Simulation summary

tetragonal Cs₄I₃F in I-4m2
functional: r2SCAN+rVV10
average volume per atom: 43.5 Å³/atom

Na2MoPdAs2 in P-4m2
functional: r2SCAN
remark: the magnetic order is undecided
max. atomic moment: 0.23 μB
μ0M: 0.03 T
absolute DOS spin polarization at EF: 64 %
FM stabilisation energy against the most favourable competing order: 0.0 meV per magnetic atom

monoclinic FeCoK₂O₄ in Pc
functional: r2SCAN+U
formation energy per atom: -1.59 eV atom⁻¹

CdCl2-type CoCl₂
functional: r2SCAN+U+rVV10 fit to orders, mean field
T_N^MF (total-energy mapping): 35 K

monoclinic BiTlF₄ in P2₁/m
functional: G₀W₀@r2SCAN (with r2SCAN's spin-orbit coupling added)
calculated min. direct gap (G0W0, incl. SOC): 5.81 eV
calculated energy of the minimum direct gap above Eg in G₀W₀ with SO coupling: 0.11 eV

K2Si4O9 in P63/m
functional: r2SCAN
calculated E_gap: 5.56 eV

KZnP in P63/mmc
functional: r2SCAN
B0: 42 GPa

hexagonal SrLiAs in P-6m2
functional: HSEsol
average volume per atom: 23.4 Å³/atom
experimental value: SrLiAs (Pnma): volume = 23.13 Å³/atom (295 K, diffraction)

Ba3Pt3F16 in P-1
functional: G₀W₀@HSE06
minimum direct G0W0 band gap (HSE06 starting point): 5.71 eV
Eg^dir − Eg (HSE06+G0W0): 0.00 eV

rhombohedral ReNbY₂N₆ in R3
functional: DD-r2SCANH with spin-orbit coupling
minimum direct energy gap less the fundamental gap with the dielectric-dependent hybrid DD-r²SCANH: 0.13 eV

tetragonal TiZnCs₂Te₄ in I-42m
functional: PBE
average volume per atom: 38.7 Å³/atom

Sr4As2O in I4/mmm
functional: PBE
net spin moment: 0.00 μB/atom